Ga₃Al₃N₅As in Pmm2
functional: DFT-r2SCAN
lattice constant a: 3.274 Å
lattice constant b: 3.283 Å
lattice constant c: 13.89 Å
density: 4.841 g/cm³
mean distance to the nearest neighbour: 1.971 Å

iodine azide (N₃I) in Cmc2₁, at 4 GPa
functional: HSE06+D3
lattice constant a: 5.735 Å
lattice constant b: 12.06 Å
lattice constant c: 3.950 Å
density: 4.107 g/cm³
mean distance to the nearest neighbour: 1.399 Å
mean distance from the I site to its first shell of neighbours: 2.105 Å

C₂H₂N₆O₄ in P2₁/c, at 2 GPa
functional: r2SCAN+D3(BJ)
lattice constant a: 8.572 Å
lattice constant b: 7.549 Å
lattice constant c: 9.575 Å
density: 2.095 g/cm³
mean distance to the nearest neighbour: 1.220 Å
shortest distance from C to its first shell of neighbours: 1.084 Å
measured: C2H2N6O4 (P21/c): a = 9.213, b = 7.761, c = 10.18 Å (single crystal, 293 K, single-crystal X-ray diffraction, on the paper's own axes)

Nb₂MoO₆ in P-31m, P-31m order with 67% unlike pairs
functional: DFT-r2SCAN
lattice constant a: 5.106 Å
lattice constant c: 4.501 Å
density: 6.172 g/cm³
mean distance to the nearest neighbour: 2.018 Å

Hg2PbBi5 in Cm, +2.4% biaxial strain in the (010) plane
functional: DFT-PBEsol
lattice constant a: 9.945 Å
lattice constant b: 8.596 Å
lattice constant c: 7.072 Å
density: 11.59 g/cm³
mean distance to the nearest neighbour: 3.125 Å
shortest distance from Hg to its first shell of neighbours: 3.053 Å

V₄Mo₃Mn₂ in P-3m1, at 8 GPa
functional: DFT-r2SCAN
lattice constant a: 4.172 Å
lattice constant c: 7.743 Å
density: 8.559 g/cm³
mean distance to the nearest neighbour: 2.528 Å
mean distance from the Mn site to its 14 nearest neighbours: 2.728 Å

LaAuZn2Si in Imm2, -2.4% uniaxial strain along [100]
functional: DFT-r2SCAN
lattice constant a: 4.163 Å
lattice constant b: 4.292 Å
lattice constant c: 10.72 Å
density: 8.574 g/cm³
mean distance to the nearest neighbour: 2.637 Å
shortest distance from Au to its first shell of neighbours: 2.544 Å

Zr₃TiO₈ in I-42m, -0.8% biaxial strain in the (001) plane
functional: DFT-HSE06
lattice constant a: 4.986 Å
lattice constant c: 10.48 Å
density: 5.731 g/cm³
mean distance to the nearest neighbour: 1.967 Å
shortest distance from Ti to its first shell of neighbours: 1.840 Å
longest distance from Ti to its first shell of neighbours: 1.840 Å

AgSn2Sb in R-3m
functional: DFT-r2SCAN
lattice constant a: 4.238 Å
lattice constant c: 20.26 Å
density: 7.385 g/cm³
mean distance to the nearest neighbour: 2.935 Å
shortest distance from Ag to its first shell of neighbours: 2.895 Å
longest distance from Ag to its first shell of neighbours: 2.895 Å

Ca₆HfS₈ in Fm-3m, -1.5% uniaxial strain along [111]
functional: DFT-HSE06
lattice constant a: 11.29 Å
density: 3.123 g/cm³
mean distance to the nearest neighbour: 2.702 Å
shortest distance from S to its first shell of neighbours: 2.568 Å
longest distance from S to its first shell of neighbours: 2.840 Å
mean transverse strain: 0.388 %

Sn₂GeS₆ in R-3, at 1 GPa
functional: r2SCAN+rVV10
lattice constant a: 6.181 Å
lattice constant c: 17.32 Å
density: 4.367 g/cm³
mean distance to the nearest neighbour: 2.453 Å
shortest distance from Ge to its first shell of neighbours: 2.424 Å
longest distance from Ge to its first shell of neighbours: 2.424 Å

Lu₂Cu₂SrPbS₆ in Amm2, +0.75% uniaxial strain along [100]
functional: DFT-HSE06
lattice constant a: 10.13 Å
lattice constant b: 3.894 Å
lattice constant c: 12.95 Å
density: 6.268 g/cm³
mean distance to the nearest neighbour: 2.505 Å
shortest distance from Sr to its first shell of neighbours: 2.973 Å

CdMnTe₂ in Cm, -2% biaxial strain in the (001) plane
functional: DFT-r2SCAN
lattice constant a: 7.705 Å
lattice constant b: 4.484 Å
lattice constant c: 7.988 Å
density: 5.368 g/cm³
mean distance to the nearest neighbour: 2.744 Å
shortest distance from Te to its first shell of neighbours: 2.723 Å

C14H12O8S4 in P-1
functional: r2SCAN+D3(BJ)
lattice constant a: 6.838 Å
lattice constant b: 7.753 Å
lattice constant c: 8.380 Å
density: 1.729 g/cm³
mean distance to the nearest neighbour: 1.249 Å
shortest distance from S to its first shell of neighbours: 1.736 Å
measured: a = 6.867, b = 7.878, c = 8.434 Å (single crystal, 100 K, single-crystal X-ray diffraction, on the paper's own axes)

Mo₃S₄Se₂ in Cm, -1.5% biaxial strain in the (001) plane
functional: HSE06+D3
lattice constant a: 15.41 Å
lattice constant b: 3.131 Å
lattice constant c: 7.350 Å
density: 5.855 g/cm³
mean distance to the nearest neighbour: 2.401 Å
shortest distance from Mo to its first shell of neighbours: 2.374 Å

Nb2MoWSe8 in Pm, +2% biaxial strain in the (001) plane
functional: r2SCAN+D3(BJ)
lattice constant a: 5.978 Å
lattice constant b: 3.451 Å
lattice constant c: 12.82 Å
density: 6.974 g/cm³
shortest distance from W to its first shell of neighbours: 2.550 Å
longest distance from W to its first shell of neighbours: 2.562 Å